Computed values

CsY2CuS4 [Cmcm] | GGA-PBEsol (remark: doubtful) | ⟨ε_∞⟩: 6.779
Cd2SeS [Pmn2_1, orthorhombic], +0.5% biaxial strain in the (001) plane | GGA-PBE (remark: doubtful) | ⟨ε_∞⟩: 7.494 | direction-averaged n(0): 2.737 [measured: Cd2SeS (alloy, P63mc): refractive index = 2.35 (film, transmission)]
calcium palladium chloride CaPdCl6 [R-3, rhombohedral] | GGA-PBE (remark: doubtful) | ⟨ε_∞⟩: 5.020 | direction-averaged n(0): 2.240
gallium aluminum arsenide GaAl2As3 [P3m1, trigonal], -0.8% uniaxial strain along [1-100] | GGA-PBEsol (remark: doubtful) | ⟨ε_∞⟩: 10.93 | direction-averaged n(0): 3.305
AlBN2 [P3m1, trigonal] | GGA-PBE | ⟨ε_∞⟩: 4.837
calcium lead sulfide CaPbS2 [P4/mmm, tetragonal], on the lattice of CaPbSe2 | GGA-PBE (remark: doubtful) | ⟨ε_∞⟩: 9.271 | direction-averaged n(0): 3.045
tetragonal PbTiO3 [P4mm, tetragonal], +2.4% biaxial strain in the (001) plane | GGA-PBEsol | ⟨ε_∞⟩: 7.568 | direction-averaged n(0): 2.751 [measured: unstrained PbTiO3 (P4mm): electronic permittivity = 6.25; unstrained PbTiO3 (tetragonal, P4mm): refractive index = 2.75 (at 589 nm)]
ZrSiC2 [R3m, rhombohedral], +2.25% uniaxial strain along [0001] | GGA-PBEsol (remark: doubtful) | ⟨ε_∞⟩: 15.23 | direction-averaged n(0): 3.903
rock-salt SrTe [Fm-3m], -3.6% biaxial strain in the (111) plane | r²SCAN | ⟨ε_∞⟩: 5.622 | direction-averaged n(0): 2.371 | optical birefringence (extraordinary minus ordinary): 0.023 [measured: unstrained SrTe (Fm-3m): refractive index = 2.46 (at 535 nm)]
Li3SbO4 [I4/mmm, tetragonal], +2.4% biaxial strain in the (001) plane | r²SCAN | ⟨ε_∞⟩: 3.914 | direction-averaged n(0): 1.978 | optical birefringence (extraordinary minus ordinary): -0.066
AlBNP [P3m1], -1% biaxial strain in the (0001) plane | GGA-PBEsol (remark: doubtful) | ⟨ε_∞⟩: 7.505 | direction-averaged n(0): 2.740
intermetallic RbAu [Pm-3m, cubic], +2.25% biaxial strain in the (001) plane | r²SCAN | ⟨ε_∞⟩: 4.844
gallium aluminum phosphide GaAl2P3 [P3m1, trigonal], -2.4% biaxial strain in the (0001) plane | GGA-PBEsol | ⟨ε_∞⟩: 8.952
β-BeO | LDA | ⟨ε_∞⟩: 3.022 | direction-averaged n(0): 1.738 | optical birefringence (extraordinary minus ordinary): -0.014 [measured: BeO (P63mc): size of the birefringence = 0.014 (single crystal); BeO (alpha, P63mc): electronic permittivity = 3 (300 K, approximate); BeO (bromellite (wurtzite type), P63mc): refractive index = 1.719 (at 589 nm)]
rutile-type CaBr2 [P4_2/mnm, tetragonal] | GGA-PBE | ⟨ε_∞⟩: 3.198 | direction-averaged n(0): 1.788 | optical birefringence (extraordinary minus ordinary): 0.027
hafnium platinum sulfide HfPtS4 [P2/m, monoclinic] | PBE+D3(BJ) (remark: doubtful) | ⟨ε_∞⟩: 12.48 | direction-averaged n(0): 3.533